Simulation summary

Q: What does PBE give for Mn₂SeSO₈ (Amm2) (no spin)?
A: The computed E$_g$ is 0.00 eV.

Q: What does PBEsol give for ordered GaP$_{0.5}$As$_{0.5}$ (P3m1, No. 156) (at 4.5 GPa)?
A: The computed E$_g$ is 0.97 eV.
In experiments on GaP0.5As0.5 (alloy, F-43m) at ambient pressure, the band gap is 2.0 eV (300 K).

Q: What does HSE06 give for ordered Bi$_2$S$_{1.5}$Te$_{1.5}$ (R3m, No. 160)?
A: The computed E$_g$ is 0.54 eV.
In experiments on Bi2S1.5Te1.5 (alloy, R-3m), the band gap is 0.2 eV (ARPES at 10-80 K).

Q: What does PBE give for ordered Mg$_{0.25}$Zn$_{0.75}$O (P$\bar{4}$3m, No. 215) (+3% uniaxial strain along [001])?
A: The computed E$_g$ is 1.22 eV.
As measured, Mg0.25Zn0.75O (alloy, P63mc) has a band gap of 3.83 eV (film, optical absorption).

Task: estimate the HSE06@PBE result for Y$_2$TaNbO$_8$ (C2, No. 5).
Answer: computed E$_g$ 5.64 eV

Q: What does GW (G0W0@PBE) give for anatase TiO$_2$?
A: The computed E$_g$ is 3.58 eV.
Measurements on TiO2 (I41/amd) find a band gap of 3.2 eV (anatase, bulk value).

Q: What does PBE give for a sheet of Sn2CrWTe6?
A: The computed E$_g$ is 0.00 eV.

Q: What does PBE0@PBE give for ZrPtS$_4$ (C2/m, No. 12) (-1.6% uniaxial strain along [001])?
A: The computed E$_g$ is 1.69 eV.